{"formula": "CaMg2Bi2", "sg": "P-3m1", "xc": "PBEsol+D3", "V/N [Å3/atom]": 29.1, "observed": "volume = 29.76 Å³/atom (diffraction)"}
{"formula": "NbO2 (niobium dioxide)", "sg": "C2/m", "xc": "DFT-PBEsol", "V/N [Å3/atom]": 13.5, "observed": "NbO2 (I41/a): volume = 11.69 Å³/atom (diffraction)"}
{"formula": "ordered Mo0.5W0.5Ge", "sg": "P21", "xc": "DFT-r2SCAN", "average of the 13 shortest interatomic distances from the W site [Å]": 2.845}
{"formula": "RbKH4N2", "sg": "Pm", "xc": "DFT-PBEsol", "CBM effective mass [m0]": 0.40}
{"formula": "CaMg2Sb2", "sg": "P-3m1", "case": "on the lattice of CaMg2Bi2", "xc": "SevenNet-l3i5 (machine-learned potential)", "wavenumber of the lowest-lying optical phonon at the Brillouin zone centre (negative if imaginary) [1/cm]": 58.92}
{"formula": "MoWS2Te2", "sg": "P-6m2", "case": "+0.75% equibiaxial strain in (0001)", "xc": "PBE+D3(BJ)", "strain perpendicular to the (0001) plane [%]": -0.283}
{"formula": "FeRu", "sg": "P4/mmm", "case": "-0.5% uniaxial strain along [100]", "xc": "r2SCAN+rVV10", "remark": "doubtful", "DOS within ~0.2 eV of EF [states/eV per atom]": 1.296, "mean Fermi speed [10⁵ m/s]": 4.553, "ΔE vs. the undeformed cell [meV per atom]": 0.481, "uniaxial stress (tension positive) [GPa]": -2.555}
{"formula": "Mg3Hg3As2P", "sg": "P-6", "xc": "PET-OMat-S (machine-learned potential)", "V/N [Å3/atom]": 21.8}
{"formula": "TaMoN2", "sg": "P-3m1", "xc": "DFT-r2SCAN", "V/N [Å3/atom]": 10.4}
{"formula": "LiCaAlF6 (LiCAF)", "sg": "P312", "xc": "PW91", "wavenumber of the lowest-lying optical phonon at the Brillouin zone centre (negative if imaginary) [1/cm]": 121.5}
{"formula": "MgZnCl4", "sg": "C2/m", "case": "+1.6% biaxial strain in the (100) plane", "xc": "PBEsol+D3", "ΔE vs. the undeformed cell [meV per atom]": 3.138, "avg. in-plane stress (+ = tension) [GPa]": 1.466}
{"formula": "cubic sodium tungstate", "xc": "DFT-PBEsol", "unit-cell parameter a [Å]": 9.122, "density ρ [g/cc]": 5.141, "mean NN distance [Å]": 1.965, "observed": "a = 9.13 Å (spinel, 298 K)"}